Calculations on tetragonal V11Ga5 [I422] with GGA-PBE yield a density of 6.71 g/cm³, an energy relative to the most stable decomposition products of 79 meV/atom, a cohesive energy of 4.63 eV atom⁻¹ and a N(E_F) of 1.18 per eV per atom.

With r2SCAN with spin-orbit coupling in second variation, we obtain for tetragonal Rb2FeBr5 [P4/mmm] a r2SCAN m_orb at the site with the largest local moment of 0.058 Bohr magnetons.

With r2SCAN+rVV10, we obtain for tetragonal CsCuF4 [I4/mcm] a net spin moment of 0.00 μB per atom.

With r2SCAN+rVV10, we obtain for monoclinic KHSeO4 [P21/c] an average volume per atom of 14.3 Å^3/atom.

With r²SCAN, we obtain for pyrochlore yttrium dititanate an average volume per atom of 11.7 Å^3/atom. In experiments on it, the volume is 11.70 Å³/atom (293 K, diffraction).

With r2SCAN+rVV10, we obtain for kotulskite (palladium monotelluride) [P63/mmc] a net spin moment of 0.00 μB per atom.

Calculations on hexagonal PaIr2Ga [P63/mmc] with GGA-PBEsol yield a ΔE_f of -0.71 eV atom⁻¹.

Calculations on cubic Ti3Bi [Pm-3n] with GGA-PBE yield an average volume per atom of 18.7 Å^3/atom.

Calculations on hexagonal LiMn2N2 [P63/mmc] with r²SCAN yield a density of 4.63 g/cm³, a cohesive energy of 3.89 eV atom⁻¹ and a N(E_F) of 0.365 per eV per atom.

With r2SCAN+rVV10, we obtain for monoclinic vanadium diiodide [P2/m] an average volume per atom of 31.6 Å^3/atom.

With r²SCAN, we obtain for triclinic AgTiF6 [P-1] a net spin moment of 0.00 μB per atom.

With r²SCAN, we obtain for orthorhombic LuCoGe2 [Cmcm] a ΔE_f of -0.51 eV atom⁻¹.

Calculations on monoclinic cobalt(III) fluoride [C2/c] (transition: Néel) with PBE force theorem, mean field yield a mean-field Néel temperature from the magnetic force theorem of 246 K.

With HSE, we obtain for monoclinic Ba11Sb4Se5 [C2/m] a calculated energy band gap of 0.70 eV.

Calculations on LaCo2 [P6/mmm] with r²SCAN yield a highest magnetic moment on any atom of 1.71 Bohr magnetons, a volume magnetization μ_0M of 0.00 T, an absolute DOS spin polarization at E_F of 0.0 % and an energy of the lowest non-ferromagnetic order relative to the ferromagnetic state of -57.5 meV per magnetic atom.

Calculations on trigonal MgBe2As2 [P-3m1] with GGA-PBE yield an average volume per atom of 16.1 Å^3/atom.

Calculations on triclinic AlSe6Br3 [P-1] with r2SCAN+D4 yield an average volume per atom of 32.9 Å^3/atom.

With r2SCAN+rVV10, we obtain for 2D layered perovskite cesium antimony iodide an average volume per atom of 45.1 Å^3/atom. In the lab, Cs3Sb2I9 (P-3m1) shows a volume of 46.04 Å³/atom (diffraction).

With PBEsol+DMFT at 600 K with U = 3.3 eV, we obtain for spinel cobalt ferrite (u: 3.3, double counting: following, kelvin: 600) a magnetic-ion character at the poorer band edge in DMFT, set to 0 if gapless or if a wide band determines the gap of 59 %.

With r²SCAN, we obtain for orthorhombic Lu2CuO4 [Cmce] an average volume per atom of 12.0 Å^3/atom.

With r²SCAN, we obtain for cubic ScNi4Al [F-43m] a density of 6.76 g/cm³, an energy relative to the most stable decomposition products of 32 meV/atom, a cohesive energy of 4.84 eV atom⁻¹ and a N(E_F) of 0.75 per eV per atom.

With GGA-PBE, we obtain for tetragonal Nb3Au2 [I4/mmm] a bulk modulus K of 175 GPa.

With r2SCAN+U, we obtain for Mn2As2O7 [C2/m] a density of 4.41 g/cm³ and an energy relative to the most stable decomposition products of -14 meV/atom.

With GGA-PBE, we obtain for tetragonal vanadium monosulfide [I41md] a net spin moment of 0.00 μB per atom.